DFT results

[r2SCAN] chromium rhenium boride (Cr3ReB2) (space group Fdd2): V/N = 10.0 A^3/atom
[r²SCAN+rVV10] potassium silver telluride (KAg3Te2) (space group P321): V/N = 29.9 A^3/atom; vs lab value: KAg3Te2 (C2/m): volume = 27.66 Å³/atom (diffraction)
[r2SCAN] barium chromium nickel arsenide (Ba2Cr3NiAs4) (space group C2/m): V/N = 22.0 A^3/atom
[r²SCAN+rVV10] potassium cobalt bromide (KCoBr3) (space group R-3c): V/N = 26.5 A^3/atom
[r2SCAN] UOs2B2 (space group I4/mmm): V/N = 14.0 A^3/atom
[r²SCAN+U] iron molybdenum oxide (FeMoO4) (space group P2/c): V/N = 12.5 A^3/atom
[r2SCAN] Be9B40 (space group P1): V/N = 7.4 A^3/atom
[r2SCAN] BaAs2 (space group Pc): V/N = 30.2 A^3/atom; vs lab value: volume = 28.99 Å³/atom (diffraction)
[r2SCAN] rubidium silver fluoride (Rb2AgF6) (space group I4/mmm): V/N = 17.6 A^3/atom
[r2SCAN] Rb2SiF6 (space group P63mc): V/N = 15.6 A^3/atom
[r2SCAN] Zn2CuBS4 (space group I-42m): V/N = 16.7 A^3/atom
[r²SCAN+U] manganese niobium oxide (MnNb2O6) (space group C2/m): V/N = 12.7 A^3/atom; vs lab value: MnNb2O6 (Pbcn): volume = 11.73 Å³/atom (diffraction)
[r2SCAN] MgZr4Nb5 (space group P4/mmm): V/N = 20.6 A^3/atom
[r²SCAN+U] Na2Pb4V2O9 (space group C2): V/N = 17.7 A^3/atom
[r2SCAN] aluminum phosphide (AlP) (space group P42/mnm): V/N = 21.5 A^3/atom
[r2SCAN] BaSrCaWO6 (space group Cm): V/N = 14.4 A^3/atom
[r2SCAN] scandium hafnium germanide (ScHfGe2) (space group Amm2): V/N = 18.5 A^3/atom
[r²SCAN+rVV10] tin vanadium oxide (SnV2O5) (space group Pmmn): V/N = 12.4 A^3/atom
[r²SCAN+rVV10] CaICl (space group P21/c): V/N = 35.4 A^3/atom
[r2SCAN] ThNF (space group F-43m): V/N = 15.3 A^3/atom
[r²SCAN+rVV10] Na-Pt-Pb compound NaPt3Pb2 (space group P63/mmc): V/N = 21.8 A^3/atom
[PBE] LiEuH3 (space group Pm-3m): V/N = 10.3 A^3/atom; vs lab value: volume = 10.87 Å³/atom (diffraction)
[r2SCAN] tungsten rhenium boride (WRe6B3) (space group P63mc): V/N = 12.0 A^3/atom
[r2SCAN] AgNaPO4 (space group Pccm): V/N = 15.0 A^3/atom
[r2SCAN] ytterbium germanide (Yb5Ge3) (space group P63/mcm): V/N = 25.8 A^3/atom; vs lab value: volume = 24.80 Å³/atom (diffraction)
[r2SCAN] lithium scandium copper antimonide (LiScCu2Sb2) (space group P-3m1): V/N = 18.2 A^3/atom
[PBE] yttrium osmium chloride (YOsCl) (space group P4/nmm): V/N = 23.7 A^3/atom
[r²SCAN+D4] HfS3 (space group P21/m): V/N = 20.7 A^3/atom
[PBE] scandium iron silicide (ScFeSi) (space group Pnma): V/N = 14.7 A^3/atom
[PBE] Th-U-Co-Ru compound ThUCoRu5 (space group P4/mmm): V/N = 16.3 A^3/atom
[r²SCAN+rVV10] lutetium bismuth oxide (LuBiO3) (space group Pnma): V/N = 15.2 A^3/atom
[PBE] ZnLiPS4 (space group I-4): V/N = 22.0 A^3/atom; vs lab value: volume = 20.96 Å³/atom (diffraction)